DFT (r2SCAN) gives Fe3Co3Mn2 (Pmmm) (on the lattice of Fe3Co3Pt2) a net magnetic moment μ of 2.63 μB/atom.

DFT-PBEsol predicts that CoFe (Pmm2) (-3% biaxial strain in the (001) plane) has a net magnetic moment μ of 2.09 μB/atom. As measured, unstrained CoFe (CsCl type (B2), Pm-3m) has a saturation moment per atom of 2.35 μB (atomically ordered).

rSCAN gives perovskite SrCoO3 (-2% biaxial strain in the (001) plane) a net magnetic moment μ of 0.53 μB/atom. Measurements on unstrained SrCoO3 (cubic perovskite, Pm-3m) find a saturation moment per atom of 0.5 μB.

DFT-PBEsol predicts that orthorhombic HfTiV2O8 (Cmm2, orthorhombic) (+2% biaxial strain in the (010) plane) has a net magnetic moment μ of 0.17 μB/atom.

DFT (r2SCAN) predicts that tetragonal SrLu2MnF10 (I4/mmm, tetragonal) has a net magnetic moment μ of 0.36 μB/atom.

WC gives orthorhombic VWO5 (Pmn21, orthorhombic) a net magnetic moment μ of 0.13 μB/atom.

DFT-PBE gives hexagonal CrPb (P63/mmc, hexagonal) (on the lattice of CrSb) (remark: doubtful) a net magnetic moment μ of 1.39 μB/atom.

DFT-PBEsol predicts that rhombohedral HfVO4 (R-3m, rhombohedral) has a net magnetic moment μ of 0.17 μB/atom.

DFT-PBEsol predicts that orthorhombic Rb2MnTe2 (Ibam, orthorhombic) (at 2 GPa) has a net magnetic moment μ of 1.00 μB/atom.

rSCAN predicts that trigonal ScTiAl2O6 (P-3m1, trigonal) (on the lattice of ScYAl2O6) has a net magnetic moment μ of 0.10 μB/atom.

LAK gives tetragonal TiCoNiAl (P4mm, tetragonal) a net magnetic moment μ of 0.34 μB/atom.

DFT-PBE gives monoclinic Fe3Ni5 (Pm, monoclinic) a net magnetic moment μ of 1.37 μB/atom.

DFT (r2SCAN) predicts that Co2VO3F3 (Pmn21) has a net magnetic moment μ of 0.67 μB/atom.

DFT-PBE predicts that rhombohedral GdAlO3 (R-3c, rhombohedral) (+3% uniaxial strain along [1-100]) has a net magnetic moment μ of 1.40 μB/atom.

PBE0 gives orthorhombic ErNbO4 (Cmmm, orthorhombic) a net magnetic moment μ of 0.50 μB/atom.

DFT (LDA) gives cubic Sr2MnBiO6 (Fm-3m, cubic) a net magnetic moment μ of 0.33 μB/atom.